DFT results

vdW-DF run on LaAuO3 in R-3c finished: average volume per atom = 15.1 Å3/atom; vs lab value: LaAuO3 (Pbcm): volume = 15.02 Å³/atom (diffraction)
SCAN+rVV10 run on YNiGa₂Al₄ in P4/mmm finished: average volume per atom = 16.9 Å3/atom
DFT-HSE06 run on HfTi₂CN in Imm2 finished: average volume per atom = 12.6 Å3/atom
DFT-r2SCAN run on HfSnO₄ in Cmmm, -0.5% equibiaxial strain in (001) finished: average volume per atom = 12.2 Å3/atom
DFT-HSE06 run on Nb₂Ru in P3̄m1, P = 6 GPa finished: average volume per atom = 15.7 Å3/atom
MS-PBEl run on CrRh in P4/mmm finished: average volume per atom = 12.5 Å3/atom
TPSSh run on MgBe₅S₂Te₄ in P3m1, -1.5% strain applied along the [0001] axis finished: average volume per atom = 21.2 Å3/atom
PET-MAD-S 1.6 (machine-learned potential) run on In3GaP2As2 in Amm2 finished: average volume per atom = 25.7 Å3/atom
vdW-DF2 run on SrZrCu₂ in P4/mmm finished: average volume per atom = 22.8 Å3/atom
DFT-r2SCAN run on TiSe in P6₃/mmc, -1% strain applied along the [0001] axis finished: average volume per atom = 17.1 Å3/atom; vs lab value: unstrained TiSe (P63/mmc): volume = 17.06 Å³/atom (diffraction)
DFT-r2SCAN run on LaCuAl₆ in P4/mmm finished: average volume per atom = 19.2 Å3/atom
r2SCAN+SOC run on ZrO₂ in Pbca finished: average volume per atom = 13.3 Å3/atom; vs lab value: ZrO2 (P21/c): volume = 11.73 Å³/atom (298 K, diffraction)
DFT-r2SCAN run on BaCaSb in P4/nmm finished: average volume per atom = 37.3 Å3/atom
DFT-r2SCAN run on CsLi₂Bi in Pmmn finished: average volume per atom = 33.8 Å3/atom
SevenNet-l3i5 (machine-learned potential) run on β-Ga₂O₃ in C2/m, -1% equibiaxial strain in (001) finished: average volume per atom = 10.8 Å3/atom; vs lab value: unstrained Ga2O3 (C2/m): volume = 10.44 Å³/atom (273 K, diffraction)
MACE-MPA-0 (machine-learned potential) run on PdSn₄ in Ccce finished: average volume per atom = 24.6 Å3/atom; vs lab value: volume = 23.55 Å³/atom (diffraction)
DFT-r2SCAN run on La6LuScO2 in Fm-3m, -1% biaxial strain in the (001) plane finished: average volume per atom = 27.0 Å3/atom
DFT-r2SCAN run on Sn3Pb2Si3 in Amm2 finished: average volume per atom = 30.4 Å3/atom
PET-OMAD-S (machine-learned potential) run on PtTe₂ in Pa3̄ finished: average volume per atom = 23.9 Å3/atom; vs lab value: PtTe2 (P-3m1): volume = 24.43 Å³/atom (diffraction)
DFT-r2SCAN run on CaLa2Zn3 in P4/mmm finished: average volume per atom = 25.9 Å3/atom
DFT-r2SCAN run on ordered ScTe₀.₅Se₀.₅ in P6₃/mmc finished: average volume per atom = 22.6 Å3/atom
MACE-MPA-0 (machine-learned potential) run on SrBiBS₄ in C2/m, -1.2% equibiaxial strain in (100) finished: average volume per atom = 23.7 Å3/atom
MACE-MPA-0 (machine-learned potential) run on zinc-blende SrO finished: average volume per atom = 22.7 Å3/atom; vs lab value: SrO (Fm-3m): volume = 14.99 Å³/atom (diffraction)
MACE-MPA-0 (machine-learned potential) run on NbW₃Al₄ in Pm finished: average volume per atom = 15.5 Å3/atom
SOGGA run on Ca₂CuZn₆ in P3̄m1 finished: average volume per atom = 17.3 Å3/atom
DFT (LDA) run on Li₂BaAsP in I4mm finished: average volume per atom = 19.8 Å3/atom
DFT (LDA) run on In₅P₃AsSb in Cm finished: average volume per atom = 27.0 Å3/atom
HSEsol run on TiZn2Si in P4/mmm, -2% biaxial strain in the (001) plane finished: average volume per atom = 13.4 Å3/atom
TM run on Ti₂AgAl₃ in R3̄m finished: average volume per atom = 16.0 Å3/atom
HSE03 run on Zr₃In in P6₃/mmc finished: average volume per atom = 22.4 Å3/atom; vs lab value: Zr3In (Pm-3m): volume = 22.18 Å³/atom (diffraction)
SOGGA run on TiZrBi in I4/mmm finished: average volume per atom = 21.4 Å3/atom
Stillinger-Weber (force field) run on ordered ZnS₀.₂₅Se₀.₇₅ in P4̄3m, P = 2 GPa finished: average volume per atom = 21.5 Å3/atom